Benchmark for Co2FeAl (Fm-3m)

Net moment. In the lab it is 1.24 μB (saturation moment per atom, bulk) and 1.32 μB (saturation moment per atom, low temperature compared to Tc, SQUID magnetometry). Calculations give 1.25 μB/atom with rMS-RPBEl, 1.252 μB/atom with HSE06, 1.251 μB/atom with r2SCAN+SOC, 1.29 μB/atom with HISS, 1.209 μB/atom with LDA, 1.228 μB/atom with AM05, 1.259 μB/atom with LAK, 1.238 μB/atom with PW91, 1.245 μB/atom with PBE, 1.238 μB/atom with WC, 1.255 μB/atom with r²SCAN, 1.234 μB/atom with PBEsol, 1.249 μB/atom with SCAN and 1.234 μB/atom with optB88-vdW.

Lattice constant a. Experiment gives 5.73 Å (polycrystal, X-ray diffraction), 5.731 Å (polycrystal, XRD) and 5.74 Å. Calculations give 5.625 Å with PBEsol, 5.698 Å with PBE and 5.657 Å with r²SCAN.